Computed values

compound; symmetry; theory; V/N [Å³/atom]; observed
RuTaO₄; Cmmm; r²SCAN; 11; -
Y₄Bi₃Te; I4/mmm; GGA-PBEsol; 30; -
Ca2Al3Ge; Cm; r²SCAN+rVV10; 22; -
CaPt4In6; I-42m; r²SCAN; 22; -
Ag₂HgGeSeS₃; Pmn2₁; r²SCAN+rVV10; 23; -
kieserite-type NiSeO₄·H₂O; -; r²SCAN+U; 10; -
AgPN2; I-42d; r²SCAN; 11; -
zinc blende ZnO; -; r²SCAN; 12; ZnO (P63mc): volume 11.90 Å³/atom (298 K, diffraction)